With r2SCAN, we obtain for LaYMn₄Si₄ [P4/mmm] a bulk modulus of 89 GPa.
Calculations on the (011) surface of La6Pt2N [P21/c] with r2SCAN yield a vacuum work function of 2.93 eV.
With r2SCAN, we obtain for Cu₂GeTe₂Se(112) surface [Imm2] a surface formation energy of 0.37 J/m^2.
Calculations on manganous ferrocyanide [P3̄1m] (temperature: 1000) with PET-OMat, by classical dynamics at 300 K yield an α_L(300 K) from MD with a universal MLIP of 12.7 ×10⁻⁶ K⁻¹.
Calculations on Cr₂ZrO₈(0001) surface [P3̄m1] (no spin) with r2SCAN+rVV10 yield a VBM depth below vacuum of 8.88 eV.
With DD-r2SCANH with spin-orbit coupling, we obtain for CsAg₃S₂ [C2/m] a bandgap difference (lowest direct − fundamental, DD-r2SCANH) of 0.02 eV.
With r2SCAN, we obtain for Cu₆Al₅ [Cm] an average energy of a set of vacancies of 0.16 eV.
Calculations on Nb2B [I4/mcm] with r2SCAN yield a bulk modulus of 228 GPa.
With HSE06 with spin-orbit coupling where it matters, over all directions, we obtain for pyroxene-type BiGaO₃ an electron effective mass m* of 0.39 m₀.
With r2SCAN+rVV10, we obtain for Ca₈Ga₂Al [C2/m] a formation enthalpy of -0.29 eV atom⁻¹.
With r2SCAN, we obtain for Li₂Sr₃Sn₅ [P4/mbm] a cell volume per atom of 27.7 Å3/atom.
With G0W0 from r2SCAN, we obtain for YMoO₃ [Pnma] (start: r²SCAN) a QP gap E_g from r2SCAN-based G0W0 of 2.37 eV, a spin-conserving E_g^dir (G0W0/r²SCAN) of 2.37 eV, a spin splitting of the conduction band edge (r2SCAN+G0W0) of 0.00 eV and a valence band edge spin splitting (G0W0 on r2SCAN) of 0.00 eV.
Calculations on Gd₂SBr₂(0001) surface [R3̄m] with r2SCAN+rVV10 yield a surface formation energy of 0.12 J/m^2.
With r2SCAN, we obtain for a neutral Cu vacancy in LaCuTeS [P21/c] (Cu-rich) an E_form of 0.31 eV.
Calculations on Ti5Si3 [P63/mcm] with r2SCAN+rVV10 yield a shear modulus of elasticity of 105 GPa and a Young's modulus E of 255 GPa. As measured, it has a shear modulus of 96 GPa (single crystal, Hill average of elastic constants measured by resonance) and a Young's modulus of 234 GPa (single crystal, Hill average of elastic constants measured by resonance).
With r2SCAN+U, we obtain for ZrTi7V16O32 [I-42m] a density ρ of 4.66 g/cm3 and a formation energy with respect to competing phases of 10 meV atom⁻¹.